With HSE12, we obtain for Y2PtNi in #123 a volume per atom of 20.3 Å³/atom.
With HSEsol, we obtain for In6WO12 in #148 a volume per atom of 12.0 Å³/atom. In experiments on it, the volume is 12.19 Å³/atom (diffraction).
Calculations on Ta2Mo4C3N3 in #156 with rMS-RPBEl yield a volume per atom of 10.4 Å³/atom.
Calculations on SnSiS4 in I-4 with GGA-PBEsol yield a volume per atom of 24.6 Å³/atom.
Calculations on TiWAl in #194 with SCAN+rVV10 yield a volume per atom of 15.3 Å³/atom.
With HSE, we obtain for Li2PdAl in #216 a volume per atom of 14.0 Å³/atom. Experiment gives it a volume of 13.72 Å³/atom (diffraction).
With r²SCAN, we obtain for B3 beryllium selenide (+0.8% biaxial strain in the (110) plane) a volume per atom of 17.5 Å³/atom.
Calculations on Ta2Nb4Mo5W in #8 with GGA-PBEsol yield a volume per atom of 16.3 Å³/atom.
Calculations on HgAl4Sb4S in R3m with GGA-PBEsol yield a volume per atom of 28.4 Å³/atom.
With PBE0, we obtain for ordered Zn0.5Hg0.5Se in #156 a volume per atom of 26.2 Å³/atom.
With vdW-DF-C09, we obtain for Ca6InGaO2 in #225 (at 4 GPa) a volume per atom of 20.5 Å³/atom.
With MACE-MPA-0 (machine-learned potential), we obtain for CaMgTi4O8 in #38 a volume per atom of 10.6 Å³/atom.
With SCAN, we obtain for ZrAlSe in #129 a volume per atom of 19.7 Å³/atom.
Calculations on K2PbSnSb2 in #156 with LDA yield a volume per atom of 34.5 Å³/atom.
Calculations on Zr2SSeTe2 in P3m1 (+0.5% uniaxial strain along [11-20]) with r2SCAN+D3(BJ)-ATM yield a volume per atom of 27.9 Å³/atom.
Calculations on VMn2 in #139 with GGA-PBEsol yield a volume per atom of 11.1 Å³/atom.